First-principles data

Within HSE06 hybrid DFT, WAlO4 (space group Cmmm) (under biaxial strain of +1.2% in the (010) plane) (remark: without LO-TO splitting) is found to have a highest Γ-point phonon frequency of 877 cm^-1.
Cl (space group P21/c) was studied in optB88-vdW (remark: without LO-TO splitting), where its highest Γ-point phonon frequency equals 416 cm^-1. Measurements on Cl (Cmce) find a highest zone-centre phonon of 539 cm⁻¹ (Raman spectroscopy).